We ran r2SCAN+rVV10 on the (0001) facet of NbW7Se16 (space group P-6m2) and found that its surface energy is 0.21 J/m².
We ran r²SCAN on Ti4WC4N (space group R-3m) and found that its density is 7.25 g/cm³, its energy above competing phases is 51 meV/atom, its cohesive energy is 7.19 eV/atom and its states at Fermi level is 0.33 per eV per atom.
We ran HSE on Ca2AlTaO6 (space group P21/c) and found that its computed least direct gap is 5.99 eV, its density is 5.77 g/cm³ and its energy above competing phases is -16 meV/atom.
We ran r²SCAN on SrRhSi2 (space group P21/m) and found that its magnetic moment is 0.00 μB per atom.
When ilmenite-type CaSnO3 is calculated with HSE, the computed band gap is 4.80 eV. Experimentally, it has a band gap of 4.4 eV (powder, optical absorption).
When Ga4GeSb2Te (space group I-42m) is calculated with r²SCAN, the surface energy of the lowest termination of (001) is 0.55 J/m².
When a neutral oxygen vacancy in BaNb4O6 (space group P4/mmm) (O-rich regime) is calculated with r²SCAN, the formation energy is 5.66 eV.
When Hg3CdS4 (space group I-42m) is calculated with G0W0 with spin-orbit coupling, the computed band gap is 0.57 eV.
When MgCdO2 (space group R-3m) is calculated with the study of doping limits (r2SCAN, against HSE06's band edges), the n-type doping limit below the conduction-band bottom is -0.32 eV and the p-type doping limit above the valence-band top is 0.62 eV.
When CuMnO3 (space group P-1) is calculated with r²SCAN, the volume is 9.6 Å³ per atom.
When Tb2GaSe (space group Cmcm) is calculated with HSE (remark: 4f levels left out), the computed band gap is 0.00 eV.
When Y31NbAg32 (space group Im-3m) is calculated with LDA, the volume is 22.0 Å³ per atom.
We ran r2SCAN+rVV10 on Sc4CSb2 (space group I4/mmm) and found that its volume is 20.7 Å³ per atom.
We ran r²SCAN on Ta5W5Mo2 (space group C2/m) and found that its density is 16.80 g/cm³, its energy above competing phases is 28 meV/atom, its cohesive energy is 7.69 eV/atom and its states at Fermi level is 0.51 per eV per atom.
We ran HSE on CaCd2Sb2 (space group P-3m1) and found that its volume is 29.0 Å³ per atom. In the lab, it shows a volume of 28.44 Å³/atom (diffraction).
We ran r²SCAN on Hf5Co2Sb2 (space group Cmcm) (NM calculation) and found that its formation energy is -0.45 eV per atom.
When CdSnSbP (space group Cc) is calculated with HSE, the volume is 29.8 Å³ per atom.
When NaCSO3F3 (space group R-3) is calculated with r2SCAN+rVV10, the volume is 13.5 Å³ per atom.
We ran r²SCAN on HfSi2O6 (space group P42/mnm) and found that its density is 6.56 g/cm³, its energy above competing phases is 304 meV/atom and its cohesive energy is 6.64 eV/atom.
We ran r²SCAN on the (1 3 0) facet of YFe4Ge2 (space group Pnnm) and found that its work function is 4.11 eV.
When Ca2VO3 (space group C2/m) is calculated with HSE, the magnetic moment is 0.00 μB per atom.
We ran r²SCAN on the (11-23) facet of Cr3N2 (space group R-3c) and found that its work function is 4.32 eV.
We ran r2SCAN+rVV10 on Pt2Te3 (space group R-3m) and found that its magnetic moment is 0.00 μB per atom.
When CaAu2In (space group Fm-3m) is calculated with r2SCAN+rVV10, the shear modulus is 22 GPa and the Young's modulus is 60 GPa.
We ran revTPSS on CoAl2 (space group Fd-3m) and found that its volume is 13.0 Å³ per atom.
We ran r2SCAN0 on Lu8Y7VO24 (space group P-3m1) (remark: the magnetic order is undecided) and found that its largest atomic moment is 1.67 μB, its magnetisation is 0.04 T and its lead of parallel spins over the best other order is 0.0 meV per magnetic atom.
When Hf4C3P (space group R-3m) is calculated with r²SCAN, the shear modulus is 162 GPa and the Young's modulus is 388 GPa.
When NaTaO2 (space group P63/mmc) is calculated with HSE, the computed least direct gap is 2.38 eV.
When BiSbO4 (space group Pnna) is calculated with HSE, the computed least direct gap is 4.33 eV.
When GeNbSe (space group P4/nmm) is calculated with r²SCAN, the formation energy is -0.57 eV per atom.
When Ge3TeSe2 (space group P3m1) is calculated with the study of doping limits (r2SCAN+rVV10, against HSE06's band edges), the n-type doping limit below the conduction-band bottom is 0.59 eV and the p-type doping limit above the valence-band top is -0.50 eV.
When the (1 0 1) facet of Sr3CaRu2O9 (space group P21/c) is calculated with r²SCAN, the ionization energy is 3.42 eV.